First-principles data

Q: What does r²SCAN+rVV10 give for C4H12F3FeN2O4S (P-1)?
A: The electron density-of-states effective mass is 13 m₀, the effective conduction band density of states (300 K) is 1.2e+21 cm⁻³, the energy separation to the next conduction band of the same spin is 0.27 eV, the separation between Ec↑ and Ec↓ is 0.11 eV, the density-of-states mass md* for holes is 14 m₀ and the hole effective density of states (Nv) at 300 K is 1.3e+21 cm⁻³.

Task: estimate the r²SCAN+rVV10 result for monoclinic Br2Cl2ORbTa (C2, No. 5).
Answer: conduction-band effective mass at 2° from the c axis 1.1 m₀, electron effective mass along [010] 4.7 m₀ and effective mass of conduction electrons along a direction inclined 2° to the reciprocal lattice vector a* 22 m₀

Q: What does r2SCAN meta-GGA give for CaAgP (F-43m)?
A: The V/N is 22.3 Å3/atom.
Measurements on CaAgP (P-62m) find a volume of 19.93 Å³/atom (diffraction).

Task: estimate the HSE06 hybrid DFT result for trigonal As2Cd5Cl6Mg (P-3m1, No. 164).
Answer: calculated Eg^dir 2.82 eV and calculated band gap with SOC 2.69 eV

Task: estimate the r2SCAN meta-GGA result for orthorhombic Fe4Si2Zr (Pnnm, No. 58).
Answer: N(EF) 0.53 per eV per atom

Q: What does r²SCAN+rVV10 give for monoclinic ScTe4Y2 (C2/m, No. 12)?
A: The logarithmic volume derivative of the magnetic moment is 6.20 and the bulk modulus −V(∂P/∂V) is 43.0 GPa.

Q: What does r²SCAN+rVV10 give for monoclinic C4H16In2N2S7Sb2 (C2/c, No. 15)?
A: The effective hole mass parallel to b is 1.9 m₀ and the effective hole mass parallel to a is 2.4 m₀.

Q: What does r²SCAN+SOC give for monoclinic Br2Cl2KNbO (C2, No. 5)?
A: The r²SCAN energy gap with spin-orbit interaction is 2.10 eV.

Task: estimate the r²SCAN+U result for monoclinic HfMoO6Sr2 (P2_1/c, No. 14).
Answer: stiffness coefficient c44 81.1 GPa, stiffness coefficient c55 73.9 GPa, stiffness coefficient c66 91.3 GPa, stiffness coefficient c15 0.2 GPa, stiffness coefficient c25 0.6 GPa and stiffness coefficient c35 -2.8 GPa

Task: estimate the r2SCAN meta-GGA result for orthorhombic GeLa2Pt2 (Immm, No. 71).
Answer: bulk modulus 105 GPa

Q: What does HSE06 hybrid DFT give for rhombohedral Ag2O6TeTi (R3, No. 146)?
A: The calculated bandgap energy is 2.45 eV.

Q: What does r²SCAN+rVV10 give for Ba4GaAs4 (P42/nmc)?
A: The interband contribution to ε2 at 0.5 eV is 14, the interband contribution to ε2 at 0.75 eV is 4.0, the interband contribution to ε2 at 1 eV is 2.7, the interband contribution to ε2 at 1.25 eV is 2.2, the interband contribution to ε2 at 1.5 eV is 2.7 and the interband contribution to ε2 at 2 eV is 4.3.

Q: What does HSE06 hybrid DFT give for Mn2Rh2O7 (Fd-3m)?
A: The calculated bandgap energy is 0.00 eV.

Task: estimate the r²SCAN+rVV10 result for monoclinic FO3SbSe (P2_1/m, No. 11).
Answer: average Bader volume per Sb atom 18.4 Å^3, average Bader volume per Se atom 17.4 Å^3, average Bader volume per O atom 15.4 Å^3 and average Bader volume per F atom 15.0 Å^3

Task: estimate the r2SCAN meta-GGA result for Ni4Au3 (I4/mmm).
Answer: logarithmic volume derivative of the magnetic moment 1.34 and bulk modulus −V(∂P/∂V) 171 GPa

Q: What does r²SCAN+rVV10 give for trigonal PbSe3Sn2 (P-3m1, No. 164)?
A: The occupation n_6s per Pb atom is 1.9, the occupied Pb 6s band centre relative to EF is -8.24 eV, the occupation n_6p per Pb atom is 1.7, the occupation n_5s per Sn atom is 1.9, the occupied Sn 5s band centre relative to EF is -6.31 eV and the occupation n_5p per Sn atom is 1.7.